First-principles data

Calculations on Ga₂AlInSb₄ [Amm2, no. 38] with r2SCAN+D4 yield a formation energy of -0.20 eV/atom. Calculations on TlKI₂ [R3m, no. 160] (uniaxial [112̄0] strain of +4.5%) with r²SCAN yield an energy relative to the unstrained cell of 2.660 meV/atom and a uniaxial stress, positive in tension of 0.424 GPa. With PBEsol, we obtain for ZnMg₄S₅ [R3m, no. 160] a static dielectric constant of 7.2. With rVV10, we obtain for GeSbS₃ [R3m, no. 160] a density of states within about 0.2 eV of the Fermi level of 0.684 states/eV per atom, a shear modulus (Hill average) of 9.19 GPa, a Young's modulus (Hill average) of 25.66 GPa, an elastic constant C11 of 74.61 GPa, an elastic constant C12 of 43.39 GPa and an elastic constant C13 of 28.83 GPa. Calculations on Au₂Pt₃ [P3̄m1, no. 164] (under biaxial strain of +2% in the (112̄0) plane) with PBEsol yield a volume of 16.1 Å³/atom. With HSE06, we obtain for SbAlNP [P222₁, no. 17] (remark: doubtful: it includes the strain energy of another functional's geometry) a formation energy of -0.06 eV/atom. Calculations on TaKO₃ [Pm3̄m, no. 221] (uniaxial [111] strain of +2%) with r²SCAN yield a volume of 12.8 Å³/atom. When unstrained TaKO3 (Pm-3m) is measured, the volume is 12.69 Å³/atom (298 K, diffraction). Calculations on BiSBr [P2₁/m, no. 11] (under biaxial strain of -0.8% in the (100) plane) with GW (G0W0@PBE) yield a calculated smallest direct gap of 2.720 eV. Experiment gives BiSBr (Pnma) a smallest direct gap of 2.25 eV (nanostructure, optical absorption).